Li6FeB4O10 [P-1]; PBE+U; max. atomic spin moment ms 3.750 μ_B
hexagonal WO3 [P6/mmm]; GGA-PBEsol; calculated bandgap 0.58 eV [experimental value: WO3 (hexagonal, P6/mmm): band gap = 2.74 eV (nanostructure, UV-vis diffuse reflectance)]
hexagonal TiB2; GGA-PBEsol; C33 480.4 GPa; C44 273.4 GPa; Poisson's ratio from the Hill-averaged bulk and shear moduli 0.119; longitudinal wave velocity of the polycrystalline aggregate 11.69 km/s; transverse sound velocity vt of the polycrystalline aggregate 7.689 km/s; Debye temperature from elastic constants 1233 K [experimental value: C33 = 440 GPa (hexagonal, single crystal, 298 K), C44 = 262.6 GPa (single crystal, 300 K), Poisson's ratio = 0.11 (polycrystal), longitudinal speed of sound = 10930 m/s (ceramic, about 1% porous, ultrasonic), transverse speed of sound = 7.32 km/s (ceramic, density 4.48 g/cm3), Debye temperature = 842 K]
LiLaSn2O6 [P4/mmm]; GGA-PBE; heat of formation -2.00 eV per atom
CoCl2, sheet, +4% uniaxial strain along a shortest lattice vector; HSE; valence band maximum below the vacuum level 8.18 eV
PbGeTi2O6 [P4/mmm]; DFT-LDA; harmonic mean of the directional hole effective masses 0.422 m_e
BC8 Si; GGA-PBEsol (remark: doubtful); GH 61.25 GPa; isotropic Young's modulus in the Voigt–Reuss–Hill (VRH) scheme 150.4 GPa; Poisson's ratio from the Hill-averaged bulk and shear moduli 0.228; Vickers hardness HV from an empirical formula 9.248 GPa; longitudinal wave velocity of the polycrystalline aggregate 8.181 km/s; transverse sound velocity vt of the polycrystalline aggregate 4.857 km/s [experimental value: Si (Fd-3m): shear modulus = 66.6 GPa (isotropic aggregate from single-crystal elastic constants), Young's modulus = 162 GPa, Vickers hardness = 12 GPa, longitudinal speed of sound = 8.43 km/s (approximate, anisotropic); Si (diamond, Fd-3m): Poisson's ratio = 0.22 (single crystal), transverse speed of sound = 5845 m/s, or 5.845 km/s (298 K)]
ordered Sn0.25Si0.25Ge0.5 [Pm], (100) biaxial strain, ε = -0.75%; SevenNet-0 (machine-learned potential); volume per atom 25.3 Å³ per atom
FeScO3 [R32]; MACE-MPA-0 (machine-learned potential) (remark: not the ground state; without LO-TO splitting); maximum zone-center phonon frequency (no LO-TO splitting) 596 cm⁻¹
ordered Sn0.5Ge0.5 [P63mc], ε_[11-20] = -1.6%, uniaxial; DFT-LDA; volume per atom 27.0 Å³ per atom
ordered Ga0.625Al0.375N [Cm], Cm atomic arrangement with 50% mixed pairs; PET-MAD-S 1.6 (machine-learned potential); volume per atom 11.0 Å³ per atom
Li3As [Fm-3m]; r²SCAN+D3(BJ); calculated Eg (direct) 3.281 eV